Simulation summary

PBEsol run on Mg6O7Zn (R-3m) finished: volume = 9.4 Å^3/atom
LAK run on Ba2ZrHfO6 (Fm-3m), on the lattice of Ba2ZrTiO6 finished: computed smallest valence-to-conduction band gap at the same k-point = 4.271 eV
PBEsol run on As2Ge3P4Si3, 2D sheet finished: cell length a = 3.605 Å, b lattice parameter = 20.95 Å, ⟨dNN⟩ = 2.318 Å, vertical distance between the top and bottom atoms = 4.982 Å, minimum first-shell coordination distance d_min of Si = 2.259 Å, longest Si bond length in the first coordination shell = 2.405 Å
GLLB-SC run on CaH4O4Zn, 2D sheet, under an in-plane biaxial strain of -0.5% (remark: doubtful) finished: mh* (harmonic average over directions) = 1.548 m0
HSE06 run on Cu2InAlO4 (P2/m), -0.8% biaxial strain in the (001) plane finished: computed band gap Eg = 2.38 eV
PBE run on C2SiTi3 (P63/mmc), +3% biaxial (0001) strain at constant perpendicular cell length finished: density of states within about 0.4 eV of the Fermi energy = 0.332 states/eV per atom, E(ε) − E(0) = 28.32 meV/atom, mean in-plane normal stress in the tension-positive convention = 11.90 GPa
SevenNet-l3i5 (machine-learned potential) run on CdCuO3Zn (P3m1) finished: polycrystalline shear modulus in the Voigt-Reuss-Hill approximation = 17.62 GPa, Hill-averaged Young's modulus = 50.24 GPa, second-order elastic constant C11 = 140.7 GPa, second-order elastic constant C12 = 102.1 GPa, second-order elastic constant C13 = 94.22 GPa, second-order elastic constant C33 = 157.5 GPa
optB88-vdW run on SeTeTi (P3m1) finished: volume = 25.7 Å^3/atom
r2SCAN+rVV10 run on topaz-type Al2F2GeO4 finished: conduction-band effective mass = 0.45 m0
PBE run on ordered Ge0.875Si0.125 (R3), +2.25% [0001]/[1-100] shear strain finished: density of states within about 0.2 eV of the Fermi energy = 0.162 states/eV per atom
GW (G₀W₀@PBE) run on LiI (Fm-3m) finished: computed band gap Eg = 6.14 eV; vs lab value: band gap = 6.0 eV
rev-vdW-DF2 run on SnSSe (C2/m) finished: volume = 25.3 Å^3/atom
MS2 run on anti-CdCl2-type Cs2O (R-3m), -3.6% biaxial strain in the (0001) plane finished: volume = 33.8 Å^3/atom; vs lab value: unstrained Cs2O (R-3m): volume = 33.10 Å³/atom (diffraction)
LDA run on N2ScY (C2/m) finished: average Y-site bond length (6 nearest neighbors) = 2.354 Å
rigid-ion Morse (force field) run on zinc orthosilicate phase II, ε_biax = -1.5% in the (001) plane finished: E(ε) − E(0) = 1.471 meV/atom, mean in-plane normal stress in the tension-positive convention = -1.309 GPa
LDA run on ordered In1.5Al0.5O3 (R3), ε_biax = -0.8% in the (0001) plane (remark: doubtful) finished: mh* (harmonic average over directions) = 1.580 m0
PET-MAD-S 1.6 (machine-learned potential) run on Sn3GeO8 (P2/m) finished: volume = 11.4 Å^3/atom
rev-vdW-DF2 run on SnGe3SSe3 (Pm), +3.6% uniaxial strain along [010] finished: ⟨ε⊥⟩ = -1.410 %
SCAN run on MnCoNi6 (P4/mmm) (remark: doubtful: it includes the strain energy of another functional's geometry) finished: ΔEf = -0.10 eV atom⁻¹
PBEsol run on lithium nickel dioxide (LiNiO2) (P-4m2) finished: density of states within about 0.2 eV of the Fermi energy = 0.611 states/eV per atom, spin polarization near EF = -34.05 %, largest local magnetic moment (spin contribution) = 0.385 Bohr magnetons
revTPSS run on SnSiGe2 (R3m) finished: volume = 25.1 Å^3/atom
MACE-MPA-0 (machine-learned potential) run on MoRu2Co (P4/mmm), on the lattice of NbRu2Co finished: second-order elastic constant C44 = 149.4 GPa, Poisson's ratio (Voigt–Reuss–Hill average) = 0.269, speed of sound (longitudinal, polycrystalline) = 6.198 km s⁻¹, polycrystalline transverse sound velocity = 3.487 km s⁻¹, Debye temperature derived from elastic moduli = 479.2 K
LDA run on Hg3S2Te (P3m1) finished: volume = 27.6 Å^3/atom
HSE06 run on spinel magnesium scandium sulfide, relaxed from Fd-3m finished: computed band gap Eg = 2.62 eV; vs lab value: band gap = 3.0 eV (powder, 300 K, optical)